First-principles data

- CrN2 (space group P63/mmc): optB88-vdW+U average volume per atom 8.0 A^3/atom
- MgYAu2Zn2 (space group P-3m1): DFT-HSE06 density of states within about 0.2 eV of the Fermi energy 0.384 states/eV per atom
- Al2Sc2Zr (space group I4/mmm): DFT (LDA) density of states within about 0.2 eV of the Fermi energy 0.963 states/eV per atom
- Sc2InN3 (space group P-3m1), +1% [0001] uniaxial strain: DFT-PBEsol E(ε) − E(0) 1.174 meV/atom, uniaxial stress (+ tensile, − compressive) 3.442 GPa
- AlNi (space group R-3m): DFT-HSE06 (remark: without LO-TO splitting) highest optical phonon frequency at Γ 345 cm-1
- rock-salt MgSe (space group Fm-3m), -2% [111] uniaxial strain: PET-OMat-S (machine-learned potential) (remark: without LO-TO splitting) highest optical phonon frequency at Γ 183 cm-1
- MgLa2TiO6 (space group R-3): SevenNet-l3i5 (machine-learned potential) average volume per atom 12.4 A^3/atom [observed: MgLa2TiO6 (P21/c): volume = 12.10 Å³/atom (diffraction)]
- Co9Ni2Ir (space group P-62m): DFT-PBEsol formation energy 0.01 eV per atom
- LuCr2Si2 (space group I4/mmm): DFT-PBEsol unit-cell parameter a 3.798 angstrom, cell length c 10.49 angstrom, calculated density 7.353 g/cm³, average nearest-neighbor distance ⟨dNN⟩ 2.489 angstrom
- B20 NiSi (space group P2_13), -1.2% [111] uniaxial strain: AM05 average volume per atom 11.0 A^3/atom [observed: unstrained NiSi (Pnma): volume = 12.15 Å³/atom (diffraction)]
- ordered ScSb0.5As0.5 (space group P4/mmm): r²SCAN+rVV10 density of states within about 0.4 eV of the Fermi energy 0.134 states/eV per atom
- ScInO2ClBr (space group Pmm2): r²SCAN+D3(BJ) highest phonon frequency at q = 0 for the cell used in the calculation 622.2 cm-1, enthalpy of mixing ΔH_mix from the Pmm2 end members Sc2O2ClBr and In2O2ClBr 35.93 meV/atom
- Rb3TaSeTe3 (space group R3m): DFT-r2SCAN total (electronic + ionic) dielectric constant 8.1
- NaAlP2Se3S3 (space group P1): PET-OMat-S+D3(BJ) (machine-learned potential) average volume per atom 22.1 A^3/atom
- In3AlSb2As2 (space group C2): DFT-r2SCAN calculated minimum vertical band gap 0.495 eV
- Hg3Al3S3I2Br (space group P31m): DFT-PBEsol (remark: doubtful) average ε∞ 6.042, orientationally averaged refractive index in the long-wavelength limit 2.458
- GeSSe (space group I212121): DFT-HSE06 calculated band gap 2.91 eV
- YScTi (space group I4mm), on the lattice of YScZr: DFT-r2SCAN in-plane ρλ product 11.63 10⁻¹⁶ Ω m², (ρλ)_c 39.19 10⁻¹⁶ Ω m²
- AgAl3 (space group Cmcm): DFT-HSE06 density of states within about 0.2 eV of the Fermi energy 0.315 states/eV per atom
- HfSi2GeO8 (space group Cmm2): DFT-PBEsol (remark: without LO-TO splitting) highest optical phonon frequency at Γ 882 cm-1
- KCuTe (space group P-6m2): DFT-PBEsol bulk modulus K 33 GPa
- PbSnSSe (space group P2/m), -1% uniaxial strain along [100]: DFT-r2SCAN (remark: without LO-TO splitting) highest optical phonon frequency at Γ 204 cm-1
- NbMo3Pd8 (space group C2/m): DFT-PBEsol average volume per atom 14.7 A^3/atom
- In3AsSb2 (space group P3m1): TASK density of states within about 0.2 eV of the Fermi energy 0.020 states/eV per atom